Computed values

A-site-ordered perovskite Cu3LaMn4O12
functional: derived from a Pourbaix diagram (r2SCAN, with tabulated energies of ions and oxides)
largest thermodynamic driving force for aqueous decomposition at pH 14 over the 0.6 to 1.5 V potential window, normalized per Mn atom: 0.72 eV